Computed values

formula & symmetry & system & method & remark & result & lab value \\
\hline
YSc3In2N6 & P3m1 & +3% biaxial strain in the (10-10) plane & hybrid DFT (HSE06) & - & volume per atom 12.8 A^3/atom & - \\
AlRu3Ta2 & Cmmm & - & hybrid DFT (HSE06) & - & electronic DOS in a window of about ±0.2 eV centered on the Fermi energy 0.444 states/eV per atom & - \\
HgPbS2 & P-3m1 & - & DFT-PBEsol & doubtful: the cell is unstable against strain in DFT & elastic tensor component C11 89.86 GPa; elastic tensor component C12 46.94 GPa; elastic tensor component C13 52.71 GPa; elastic tensor component C33 133.9 GPa; elastic tensor component C44 -5.31 GPa & - \\
Ga2Zn3Pd3Ba3Si & Cm & - & r2SCAN+SOC & - & electronic DOS in a window of about ±0.4 eV centered on the Fermi energy 0.561 states/eV per atom & - \\
CuC2N2Se2 & P-1 & on the lattice of CuC2N2S2 & r2SCAN+D4 & - & magnetization M 0.14 μ_B/atom & - \\
Ta6O & C2/m & (001) biaxial strain, ε = -2.4% & SevenNet-0 (machine-learned potential) & - & strain energy per atom 9.624 meV per atom; mean in-plane stress σ∥ (positive = tensile) -4.163 GPa & - \\
Sn2SSe & I4_1/amd & - & hybrid DFT (HSE06) & - & volume per atom 25.8 A^3/atom & - \\
TlRb2I3 & Immm & (001) biaxial strain, ε = +1.5% & hybrid DFT (HSE06) & - & calculated Eg (direct) 4.214 eV; strain energy per atom 1.271 meV per atom; mean in-plane stress σ∥ (positive = tensile) 0.268 GPa & - \\
Cs3NbSeTe3 & R3m & - & PET-OMat-S (machine-learned potential) & - & volume per atom 49.2 A^3/atom & - \\
Al4Sb3As & R-3m & at 1.5 GPa & DFT (r2SCAN) & without LO-TO splitting & highest-frequency Γ mode without LO–TO splitting 291 1/cm & - \\
AlCd2 & Cmmm & - & DFT (r2SCAN) & without LO-TO splitting & highest-frequency Γ mode without LO–TO splitting 197 1/cm & - \\
Mg2SnS3O & Cm & - & DFT-PBEsol & - & calculated E_gap 0.32 eV & - \\
VMoSe2Te2 & P3m1 & - & rVV10 & - & K0 42 GPa & - \\
Mg2NaKP2 & P4mm & - & DFT-PBEsol & - & lowest zone-center optical phonon frequency (negative if imaginary) 92.06 1/cm; one-third of the trace of the high-frequency dielectric tensor 6.672; direction-averaged n(0) 2.583 & - \\
La2Te3 & R-3c & - & DFT (r2SCAN) & - & hole effective mass (harmonic mean over directions) 0.637 m₀ & - \\
Al2Sc3N5 & R-3m & +3% biaxial (0001) strain at constant perpendicular cell length & DFT (r2SCAN) & without LO-TO splitting & highest-frequency Γ mode without LO–TO splitting 708 1/cm & - \\
BaSrAuAs & F-43m & - & hybrid DFT (HSE06) & - & K0 40 GPa & - \\
NbRu2 & P-6m2 & - & DFT-PBEsol & - & density ρ 11.13 g/cm^3; mean NN distance 2.681 Å; unit cell dimension a 2.759 Å; lattice constant c 13.36 Å; Nb-site bond length averaged over the 12 nearest neighbours 2.780 Å & - \\
SrBaI2Cl2 & R3m & - & DFT (r2SCAN) & - & density ρ 3.929 g/cm^3; mean NN distance 3.164 Å; unit cell dimension a 5.618 Å; lattice constant c 25.50 Å; average nearest-neighbor distance around Cl (CN = 4) 3.356 Å; average nearest-neighbor distance around I (CN = 4) 3.365 Å & - \\
SiC & P-6m2 & at 3 gigapascals & r2SCAN0 & - & calculated Eg (direct) 3.531 eV & SiC (3C, F-43m) at ambient pressure: smallest direct gap = 5.8 eV (X5v-X1c critical point transition, assigned with band calculation, reflectivity) \\
Al3GaTi2 & Cmmm & - & TPSS & - & electronic DOS in a window of about ±0.2 eV centered on the Fermi energy 0.429 states/eV per atom & - \\
Sc4PAs3 & Cmmm & +1.5% uniaxial strain along [010] & PET-OMat-S (machine-learned potential) & without LO-TO splitting & highest-frequency Γ mode without LO–TO splitting 285 1/cm & - \\
HgMgBe2Se4 & I-4 & - & DFT-PBEsol & - & lowest zone-center optical phonon frequency (negative if imaginary) 55.39 1/cm; one-third of the trace of the high-frequency dielectric tensor 7.196; direction-averaged n(0) 2.683; birefringence Δn (ne − no) -0.148 & - \\
GaAu2Y3 & P4/mmm & +0.75% axial strain in the [100] direction & DFT (r2SCAN) & - & volume per atom 23.0 A^3/atom & - \\
BeHg4Se5 & I-4 & - & hybrid DFT (HSE06) & - & density ρ 7.605 g/cm^3; mean NN distance 2.457 Å; unit cell dimension a 9.391 Å; lattice constant c 5.973 Å; mean first-shell distance ⟨R⟩ for the Se site 2.457 Å & - \\
SnCu2Sr & R-3m & - & MACE-MPA-0 (machine-learned potential) & - & volume per atom 23.7 A^3/atom & - \\
B5N3PAs & Imm2 & - & DFT (r2SCAN) & - & lowest zone-center optical phonon frequency (negative if imaginary) 182.4 1/cm & - \\
W2B3 & Imm2 & - & hybrid DFT (HSE06) & - & K0 354 GPa & - \\
Mo6NbW & Amm2 & - & DFT-PBEsol & - & electrical resistivity at 300 K 4.9 μΩ cm & - \\
TaHfMo4 & P-3m1 & - & PET-OMat-S (machine-learned potential) & - & ΔEf -0.04 eV atom⁻¹ & - \\
GeBiTe2Se & C2 & -1% biaxial strain in the (001) plane & HSE06+D3(BJ) & - & calculated E_gap 0.39 eV & - \\
Cu2MgSiSe4 & I-42m & - & HISS & - & volume per atom 22.0 A^3/atom & Cu2MgSiSe4 (Pmn21): volume = 21.98 Å³/atom (293 K, diffraction) \\